Computed values

compound	symmetry	case	theory	remark	ω_max(Γ) [1/cm]	observed
rhombohedral KNbO3	R3m, no. 160	[11-20]–[1-100] shear strain: +3%	r²SCAN+D3(BJ)-ATM	without LO-TO splitting	592	unstrained KNbO3 (R3m): highest zone-centre phonon 600 cm⁻¹ (A1(TO) frequency)